DFT results

rVV10 predicts that t-selenium (-1.5% equibiaxial strain in (10-10)) has a mean atomic volume of 26.5 Å3/atom. In the lab, unstrained Se (P3221) shows a volume of 27.10 Å³/atom (diffraction).

rVV10 gives triclinic Hg3GeO4 (space group P1, no. 1) a mean atomic volume of 18.2 Å3/atom.

PET-OMAD-S (machine-learned potential) predicts that TaPt (space group P4/nmm) has a mean atomic volume of 16.4 Å3/atom.

DFT-r2SCAN gives Ir5Pt (space group P4/mmm) a mean atomic volume of 14.4 Å3/atom.

DFT-r2SCAN gives InB3P3Sb (space group P3m1) a mean atomic volume of 16.3 Å3/atom.

DFT-r2SCAN gives double perovskite YBa2SbO6 a mean atomic volume of 15.0 Å3/atom.

BLYP gives trigonal Mg2CaSb2 (space group P-3m1, no. 164) a mean atomic volume of 30.1 Å3/atom. As measured, it has a volume of 28.51 Å³/atom (diffraction).

DFT-r2SCAN gives rhombohedral BiAlMg2O6 (space group R3, no. 146) a mean atomic volume of 10.7 Å3/atom.

mBEEF gives Mg2SeTe (space group P3m1) a mean atomic volume of 29.8 Å3/atom.

HSE06+D3(BJ) gives trigonal Sn2Ta2S7Se (space group P3m1, no. 156) (uniaxial strain ε = -0.75% along [11-20]) a mean atomic volume of 20.1 Å3/atom.

optPBE-vdW predicts that tetragonal Ni2ScP2 (space group I4/mmm, no. 139) has a mean atomic volume of 13.4 Å3/atom.

r2SCAN+rVV10+SOC gives tetragonal CdCaK2Sb2 (space group P-4m2, no. 115) (uniaxial strain ε = -1.2% along [100]) a mean atomic volume of 33.8 Å3/atom.

r2SCAN+D3(BJ) gives β1-AlCu3 (space group Fm-3m, no. 225) (uniaxial strain ε = -0.75% along [111]) a mean atomic volume of 11.8 Å3/atom.

SevenNet-l3i5 (machine-learned potential) gives monoclinic ScLu2S4 (space group Cm, no. 8) a mean atomic volume of 22.1 Å3/atom.

DFT-PBEsol predicts that Zr3RhCu2Al3 (space group P-62m) has a mean atomic volume of 16.5 Å3/atom.

PET-OMAD-S (machine-learned potential) predicts that orthorhombic TiSc2N (space group Immm, no. 71) has a mean atomic volume of 16.4 Å3/atom.

WC gives hexagonal Na3Sb (space group P63/mmc) (at 2 GPa) a mean atomic volume of 26.8 Å3/atom. In the lab, Na3Sb (P63/mmc) at ambient pressure shows a volume of 29.48 Å³/atom (diffraction).

PET-OMAD-S+D3(BJ) (machine-learned potential) predicts that C40 chromium disilicide has a mean atomic volume of 11.2 Å3/atom. As measured, it has a volume of 12.02 Å³/atom (diffraction).

DFT-r2SCAN gives Au3CoNi2O6 (space group C2/m) (remark: not the ground state) a mean atomic volume of 11.3 Å3/atom.

HSE03 gives tetragonal Ni2PdCuGe2 (space group P4mm, no. 99) a mean atomic volume of 13.4 Å3/atom.

AM05 gives monoclinic ScYGe2 (space group Pm, no. 6) a mean atomic volume of 20.5 Å3/atom.

rVV10 gives GeSc4STe6 (space group P-3m1) a mean atomic volume of 28.6 Å3/atom.

vdW-DF3-opt2 gives alpha-Ti (space group P63/mmc) (-1.6% uniaxial strain along [1-100]) a mean atomic volume of 16.8 Å3/atom. Measurements on unstrained Ti (P63/mmc) find a volume of 17.66 Å³/atom (diffraction).

rVV10 predicts that triclinic GaAuTe2 (space group P1, no. 1) (-0.5% equibiaxial strain in (001)) has a mean atomic volume of 30.3 Å3/atom.